Simulation summary

Within WC, Ga4GeSb2Te (Fmm2) (Fmm2 configuration) (remark: doubtful: the gap is so narrow that the bands may be crossed or inverted) is found to have a calculated band-gap energy of 0.02 eV.
Within PBEsol, MnPd2 (Cmcm) (remark: not the ground state) is found to have a calculated band-gap energy of 0.00 eV.
Zn4BiSe2Cl (I4/mmm) was studied in HSE06, where its calculated band-gap energy equals 0.00 eV.
C16H8N2 (P-1) (at a pressure of 1 GPa) was studied in SCC-DFTB+LJ (tight binding), where its calculated band-gap energy equals 2.03 eV.
TiLiAu (I4mm) was studied in LDA (remark: not the ground state), where its calculated band-gap energy equals 0.00 eV.
Al2TiO5 (Pnnm) was studied in PBEsol, where its calculated band-gap energy equals 3.70 eV.
Ta2WMo6 (C2/m) (-1% uniaxial strain along [001]) was studied in HSE06, where its calculated band-gap energy equals 0.00 eV.
Mo3Se2Te4 (P3m1) was studied in MS0, where its calculated band-gap energy equals 0.33 eV.
Within OFR2, PbNiBiF (P4/nmm) is found to have a calculated band-gap energy of 0.00 eV.
CsAuTe (Cmcm) was studied in N12, where its calculated band-gap energy equals 1.72 eV.
C8H6Cl2N2 (Pca21) was studied in r2SCAN+rVV10, where its calculated band-gap energy equals 3.31 eV. In the lab, it shows an optical gap of 3.8 eV (single crystal, along b, 294 K, polarized transmittance).
rutile MgF2 (P42/mnm) (+2% biaxial strain in the (110) plane) was studied in DD-r2SCANH, where its calculated band-gap energy equals 13.40 eV. As measured, unstrained MgF2 (P42/mnm) has an optical gap of 11.8 eV (single crystal).